First-principles data

hexagonal Ni₂CoPd (space group P-6m2)
functional: EAM (force field)
bulk elastic modulus: 152 GPa

orthorhombic ordered Sn₀.₅Ge₀.₅Se₀.₅Te₀.₅ (space group Pmn2₁)
functional: DFT (LDA)
V/N: 26 Å³ per atom

monoclinic CsH₂SbO₄ (space group P2₁), in the unit cell of CsH₂PO₄
functional: DFT (PBE)
static dielectric constant: 8

tetragonal ordered In₀.₂₅Ga₀.₅Al₀.₂₅P (space group P-4m2), +4.5% uniaxial deformation along [001]
functional: DFT (PBEsol)
theoretical bandgap energy: 1.2 eV

monoclinic ordered Sn₀.₅Ge₀.₅O₂ (space group P2₁/c), biaxially strained by +1.6% in the (001) plane
functional: rigid-ion Morse (force field)
V/N: 10 Å³ per atom

tetragonal ordered Hf₀.₅Zr₀.₅C (space group P4/mmm)
functional: DFT (PBEsol)
V/N: 12 Å³ per atom

LuSe (space group P63/mmc)
functional: DFT (PBEsol)
theoretical bandgap energy: 0.0 eV

trigonal ordered Cd₀.₅Hg₀.₅Te (space group P3m1), -1% uniaxial deformation along [11-20]
functional: PET-OMAD-S (machine-learned potential)
ΔE vs. the undeformed cell: 0.363 meV atom⁻¹
uniaxial tensile stress (negative in compression): -0.341 GPa

rhombohedral Pd₃Pb₂S₂ (space group R-3m)
functional: DFT (PBEsol)
V/N: 20 Å³ per atom

Ba2PbTi3O9 (space group Cmm2)
functional: MACE-MPA-0 (machine-learned potential)
bulk elastic modulus: 71 GPa

orthorhombic bismuth antimonate (space group Cmmm)
functional: DFT (PBEsol)
remark: doubtful
effective mass of electrons: 0.37 mₑ

MgGeO2 (space group Pnma)
functional: rev-vdW-DF2
ΔHf: -2.1 eV atom⁻¹

cubic SrMgGe (space group F-43m)
functional: GW (G0W0 from PBE)
theoretical direct gap Eg,dir: 1.270 eV

tetragonal HfNbO₄ (space group P-4m2), at a pressure of 5 GPa
functional: DFT (PBEsol)
volumetric change: -2.278 %

vanadium disulfide, atomically thin sheet
functional: DFT (LDA)
net magnetic moment μ: 0.2 μ_B/atom

orthorhombic Cr₂SiP₄ (space group Pnma)
functional: DFT (PBE)
net magnetic moment μ: 0.0 μ_B/atom

cubic ordered Cs₀.₂₅Rb₀.₇₅H (space group Pm-3m)
functional: DFT (r2SCAN)
theoretical direct gap Eg,dir: 2.790 eV

orthorhombic BAlPSb (space group Pmm2)
functional: DFT (PBE)
average DOS within approximately ±0.2 eV of the Fermi level: 0.302 states/eV per atom
Fermi-surface average of vF: 5.791 10⁵ m/s

monoclinic ordered Hf₀.₅Zr₀.₅O₂ (space group Pc), -2.4% equibiaxial strain in (001), other strain components zero
functional: CHGNet 0.3.0 (machine-learned potential)
ΔE vs. the undeformed cell: 19.55 meV atom⁻¹
average in-plane stress (tensile positive): -11.67 GPa

tetragonal tin dioxide (space group P4₂/nmc)
functional: DFT (PBE)
V/N: 12 Å³ per atom
lab value: SnO2 (P42/mnm): volume 11.97 Å³/atom (diffraction)

hexagonal TiNiSi (space group P-62m)
functional: PET-OMat-S (machine-learned potential)
V/N: 13 Å³ per atom
lab value: TiNiSi (Pnma): volume 13.19 Å³/atom (diffraction)

rhombohedral ordered Mg₀.₅Zn₀.₅SnO₃ (space group R3)
functional: DFT (PBEsol)
elastic stiffness constant C33: 219.0 GPa
elastic stiffness constant C44: 49.38 GPa
Poisson's ratio (Voigt–Reuss–Hill average): 0.321
polycrystalline longitudinal sound velocity: 6.239 km s⁻¹
aggregate shear-wave velocity VS: 3.207 km s⁻¹
θD^el: 475.3 K

tetragonal PbSiGe₂ (space group P-4m2)
functional: DFT (LDA)
average DOS within approximately ±0.2 eV of the Fermi level: 0.103 states/eV per atom

Si2GeO6 (space group C2)
functional: PBE+U
theoretical bandgap energy: 4.3 eV